Formula  Symmetry  System  Functional  Remark  Result  observed
BiBaSbO6  P312, #149  -  DFT (PBEsol)  -  arithmetic mean of the Voigt and Reuss shear moduli 35.23 GPa; Hill-averaged Young's modulus 92.68 GPa; elastic constant C11 177.2 GPa; elastic constant C12 92.45 GPa; elastic constant C13 47.52 GPa  -
ZnCdLa2Sb2O2  P-4m2, #115  -  MACE-MPA-0 (machine-learned potential)  -  arithmetic mean of the Voigt and Reuss shear moduli 26.46 GPa; Hill-averaged Young's modulus 69.92 GPa; elastic constant C11 109.4 GPa; elastic constant C12 44.84 GPa; elastic constant C13 47.41 GPa; elastic constant C33 91.03 GPa  -
Al2NiPt2Ru3  P4/mmm, #123  -  PET-OMat-S (machine-learned potential)  -  arithmetic mean of the Voigt and Reuss shear moduli 109.0 GPa; Hill-averaged Young's modulus 280.3 GPa; elastic constant C11 346.3 GPa; elastic constant C12 149.4 GPa; elastic constant C13 177.4 GPa; elastic constant C33 268.4 GPa  -
Mg2Ca2SiGe  Cm, #8  -  MACE-MPA-0 (machine-learned potential)  -  arithmetic mean of the Voigt and Reuss shear moduli 36.17 GPa; Hill-averaged Young's modulus 87.64 GPa; ω_max(Γ) of the simulation cell 263.4 cm⁻¹; energy relative to the Pmc21 ordering -0.231 meV per atom; Poisson's ratio (Voigt–Reuss–Hill average) 0.212; longitudinal wave speed cL in a polycrystal 5.997 km s⁻¹  -
Zn2CdMgTe4  P3m1, #156  -  PET-OMat-S (machine-learned potential)  -  arithmetic mean of the Voigt and Reuss shear moduli 15.65 GPa; Hill-averaged Young's modulus 41.20 GPa; elastic constant C11 58.34 GPa; elastic constant C12 28.48 GPa; elastic constant C13 22.26 GPa; elastic constant C33 74.18 GPa  -
NaMgSbCl6  P312  -  r2SCAN meta-GGA  -  arithmetic mean of the Voigt and Reuss shear moduli 10.44 GPa; Hill-averaged Young's modulus 27.34 GPa; elastic constant C11 46.71 GPa; elastic constant C12 24.15 GPa; elastic constant C13 14.31 GPa  -
CrTi4CN4  I4mm, #107  -  SevenNet-l3i5 (machine-learned potential)  -  arithmetic mean of the Voigt and Reuss shear moduli 120.1 GPa; Hill-averaged Young's modulus 312.9 GPa; elastic constant C11 420.5 GPa; elastic constant C12 179.7 GPa; elastic constant C13 182.2 GPa; elastic constant C33 447.6 GPa  -
SnIn2Ni5  I4/mmm, #139  -  PET-OMat-S (machine-learned potential)  -  arithmetic mean of the Voigt and Reuss shear moduli 32.58 GPa; Hill-averaged Young's modulus 90.56 GPa; elastic constant C11 143.0 GPa; elastic constant C12 135.3 GPa; elastic constant C13 129.5 GPa; elastic constant C33 156.8 GPa  -
Bi4Au3AgO8  Imm2, #44  -  MACE-MPA-0 (machine-learned potential)  -  arithmetic mean of the Voigt and Reuss shear moduli 16.25 GPa; Hill-averaged Young's modulus 43.94 GPa; Poisson's ratio (Voigt–Reuss–Hill average) 0.352; longitudinal wave speed cL in a polycrystal 2.767 km s⁻¹; polycrystalline shear wave velocity 1.322 km s⁻¹; ΘD (elastic) 167.2 K  -
Li2Co5Fe  I4/mmm, #139  -  MACE-MPA-0 (machine-learned potential)  -  arithmetic mean of the Voigt and Reuss shear moduli 40.77 GPa; Hill-averaged Young's modulus 106.5 GPa; elastic constant C11 199.8 GPa; elastic constant C12 17.50 GPa; elastic constant C13 76.55 GPa; elastic constant C33 99.37 GPa  -
Hg5Mg3S8  R3m, #160  -  MACE-MPA-0 (machine-learned potential)  -  arithmetic mean of the Voigt and Reuss shear moduli 16.16 GPa; Hill-averaged Young's modulus 43.88 GPa; elastic constant C11 80.53 GPa; elastic constant C12 41.25 GPa; elastic constant C13 34.31 GPa; elastic constant C33 82.35 GPa  -
Mn2MgCl6  C2/m, #12  -  rVV10  not the ground state  arithmetic mean of the Voigt and Reuss shear moduli 12.30 GPa; Hill-averaged Young's modulus 31.80 GPa; largest single-site spin moment (m_max) 4.489 Bohr magnetons; Poisson's ratio (Voigt–Reuss–Hill average) 0.293  -
C6H8B2Se4  P-1, #2  -  rVV10  -  arithmetic mean of the Voigt and Reuss shear moduli 5.28 GPa; Hill-averaged Young's modulus 13.85 GPa; Poisson's ratio (Voigt–Reuss–Hill average) 0.311  -
Pt4ZrHfLi2La2  C222, #21  -  SevenNet-0 (machine-learned potential)  -  arithmetic mean of the Voigt and Reuss shear moduli 11.26 GPa; Hill-averaged Young's modulus 32.31 GPa; Poisson's ratio (Voigt–Reuss–Hill average) 0.434; longitudinal wave speed cL in a polycrystal 3.045 km s⁻¹; polycrystalline shear wave velocity 1.036 km s⁻¹; ΘD (elastic) 126.7 K  -
Li2PbF6  R3  -  PBEsol+D3  -  arithmetic mean of the Voigt and Reuss shear moduli 17.53 GPa; Hill-averaged Young's modulus 44.56 GPa; elastic constant C11 69.61 GPa; elastic constant C12 28.80 GPa; elastic constant C13 16.58 GPa  -
CuSrSb  P4/nmm, #129  lattice fixed to that of SrCuBi  DFT (PBEsol)  doubtful: differences from other cells or methods may come from unequal k-meshes, smearings or other settings  arithmetic mean of the Voigt and Reuss shear moduli 23.50 GPa; Hill-averaged Young's modulus 58.10 GPa; elastic constant C11 69.75 GPa; elastic constant C12 19.61 GPa; elastic constant C13 23.45 GPa; elastic constant C33 58.42 GPa  unstrained CuSrSb (P63/mmc): shear modulus = 35 GPa (polycrystal, 99% dense, 295 K, sing-around ultrasonics), Young's modulus = 85 GPa (polycrystal, 99% dense, 295 K, sing-around ultrasonics)